Calculated properties

With MACE-MPA-0 (machine-learned potential), we obtain for Pt₃Nb (I4/mmm, tetragonal) a single-crystal elastic constant C44 of 148.8 GPa, a highest Γ-point phonon frequency of the simulation cell of 147.1 cm-1, a Voigt-Reuss-Hill Poisson ratio ν_VRH of 0.317, an aggregate compressional wave velocity V_P of 4.933 km s⁻¹, a polycrystalline shear wave velocity of 2.556 km s⁻¹ and an elastic-constant Debye temperature T_D of 337.8 K.
Calculations on InNiCoCd (F4̄3m, cubic) with DFT-LDA (remark: not the ground state) yield a DOS within ~0.4 eV of E_F of 0.717 states/eV per atom, a spin polarization near E_F of -6.09 % and a largest local magnetic moment (spin contribution) of 0.210 μB.
With DFT (PBEsol), we obtain for CuRu₂Hf (P4/mmm, tetragonal) an average volume per atom of 14 Å3/atom.
With r2SCAN+rVV10, we obtain for PtNiO₄ (P3̄m1, trigonal) (superlattice with 3/3 periodicity) an average electron effective mass of 1.23 m_0.
Calculations on VSb (P6/mmm) with SevenNet-l3i5 (machine-learned potential) yield an average volume per atom of 19 Å3/atom.
With r2SCAN meta-GGA, we obtain for BiSc₃SbTe (P2/m, monoclinic) (superlattice with 1/1 periodicity) an average volume per atom of 26 Å3/atom.
With LAK, we obtain for Co₂Ru₂MoNb (P6̄m2, hexagonal) (superlattice with 1/1 periodicity) (remark: doubtful: the average over energy may be far from the value at the Fermi level itself, and can even change the other way) a DOS within ~0.4 eV of E_F of 0.626 states/eV per atom.
Calculations on a sheet of NbTaCSe₂ with PET-OMAD-S (machine-learned potential) (remark: doubtful: it includes the strain energy of another functional's geometry) yield a ΔH_f of -0.9 eV/atom.
When Co (Fm-3m) is measured, the saturation moment per atom is 1.8 μB (fcc). Calculations on β-Co with DFT (PBEsol) yield a magnetic moment per atom of 1.6 μB per atom.
With HSE06 hybrid DFT, we obtain for AgKRbP (Ama2, orthorhombic) (remark: doubtful: two programs disagree under PBEsol) a hole effective mass (harmonic mean over directions) of 2.068 m_0.
Calculations on Mn₂V (I4/mmm, tetragonal) with r2SCAN meta-GGA yield a D_calc of 7.883 g/cm^3, an average nearest-neighbor distance ⟨d_NN⟩ of 2.442 angstrom, an a of 2.826 angstrom, a lattice parameter c of 8.481 angstrom and an average bond length from Mn to its 8 closest atoms of 2.451 angstrom.
With OFR2, we obtain for CuCr₃ (Pm3̄n, cubic) a computed VBM–CBM gap of 0.0 eV.
Calculations on LiNaB₂C₂ (P6̄m2, hexagonal) (superlattice with 2/2 periodicity) with DFT (PBEsol) yield a hole effective mass (harmonic mean over directions) of 0.589 m_0, a G_Hill of 123.4 GPa, a Hill Young's modulus E_H of 289.7 GPa, a Voigt-Reuss-Hill Poisson ratio ν_VRH of 0.173, an aggregate compressional wave velocity V_P of 11.25 km s⁻¹ and a polycrystalline shear wave velocity of 7.073 km s⁻¹.
Calculations on Ga₄In₂AuCuLa₂ (Pmm2, orthorhombic) (superlattice with 2/2 periodicity) with r2SCAN meta-GGA yield a DOS within ~0.4 eV of E_F of 0.291 states/eV per atom.
With r2SCAN+SOC, we obtain for Cr2Ru2Fe2InGa (P-4m2) (1 + 1 superlattice) a DOS within ~0.4 eV of E_F of 0.963 states/eV per atom, a largest local magnetic moment (spin contribution) of 2.413 μB and a magnitude of the largest atomic orbital magnetic moment of 0.077 μB.
With MS-B86bl, we obtain for Ni₈IrCoNb₂ (P4̄m2, tetragonal) (superlattice with 1/1 periodicity) a DOS within ~0.4 eV of E_F of 0.759 states/eV per atom, a spin polarization near E_F of -14.56 % and a largest local magnetic moment (spin contribution) of 1.755 μB.
With PBEsol+DMFT, we obtain for In₂MnMo₃C₂ (P3m1, trigonal) a largest lasting magnetic moment of any d shell in the paramagnetic regime of 1.244 μB, a maximum short-time (τ = 0) d-shell moment of 2.271 μB and a quasiparticle mass enhancement 1/Z of 1.912.
Calculations on AlReSi (P4/nmm, tetragonal) with r2SCAN meta-GGA yield a D_calc of 9.884 g/cm^3, an average nearest-neighbor distance ⟨d_NN⟩ of 2.564 angstrom, an a of 3.175 angstrom, a lattice parameter c of 8.042 angstrom and an average bond length from Al to its 14 closest atoms of 2.823 angstrom.
With PET-OMAD-S (machine-learned potential), we obtain for CdHgSTe (R3m, rhombohedral) a ΔH_f of -0.3 eV/atom.
With DFT (PBEsol), we obtain for RbKBr₂F₂ (Cmme, orthorhombic) (superlattice with 2/2 periodicity) (remark: doubtful) a hole effective mass (harmonic mean over directions) of 2.106 m_0.
Calculations on Mg₄CdZnTi₂ (P4/mmm, tetragonal) (superlattice with 1/1 periodicity) with r2SCAN meta-GGA (remark: not the ground state) yield a spin polarization near E_F of -3.20 % and a largest local magnetic moment (spin contribution) of 1.415 μB.
Calculations on Au₂Ni₂ZrHfSi₄ (P4̄m2, tetragonal) (superlattice with 1/1 periodicity) with HSE06 hybrid DFT yield an average volume per atom of 15 Å3/atom.
With HSE06 hybrid DFT, we obtain for WNi₂Fe (P4/mmm, tetragonal) a computed VBM–CBM gap of 0.0 eV.
With r2SCAN meta-GGA, we obtain for PdB (Pnma) (remark: doubtful: it relaxed to a cell whose proportions differ from the given one's by over 8%) a ΔH_f of 0.0 eV/atom.
With r2SCAN meta-GGA, we obtain for AgAu2InBi2 (P-4m2) an average volume per atom of 25 Å3/atom.
Calculations on Au₂Li₂SeS (Amm2, orthorhombic) (superlattice with 1/1 periodicity) with r2SCAN meta-GGA yield an average electron effective mass of 0.48 m_0.
With r2SCAN meta-GGA, we obtain for SnVO₄ (P4̄2₁m, tetragonal) (superlattice with 2/2 periodicity) a ΔH_f of -2.2 eV/atom.
With LDA (VWN), we obtain for PtIrRh₆ (P4/nmm, tetragonal) (superlattice with 2/2 periodicity) a DOS within ~0.4 eV of E_F of 1.411 states/eV per atom.
Measurements on In0.5Ga0.5P (alloy, F-43m) find an electron mass of 0.092 m_e (film, optically detected cyclotron resonance). With SCAN+rVV10, we obtain for ordered In₀.₅Ga₀.₅P (Cmmm, orthorhombic) (superlattice with 1/1 periodicity) an average electron effective mass of 0.12 m_0.
With PET-MAD-S 1.6 (machine-learned potential), we obtain for Mo₂NbZrSiGe (P2₁, monoclinic) (superlattice with 2/2 periodicity) a ΔH_f of -0.6 eV/atom.
With r2SCAN meta-GGA, we obtain for RhIrGe₂ (Pmc2₁, orthorhombic) (superlattice with 1/1 periodicity) a ΔH_f of -0.4 eV/atom.
Calculations on ZnAgPd₂ (P4/mmm, tetragonal) with SOGGA11 yield a DOS within ~0.4 eV of E_F of 0.273 states/eV per atom.